Simulation summary

r2SCAN+rVV10 run on K2ZnBr4 (P21) finished: volume = 32.0 Å³/atom [experiment: volume = 32.63 Å³/atom (144 K, diffraction)]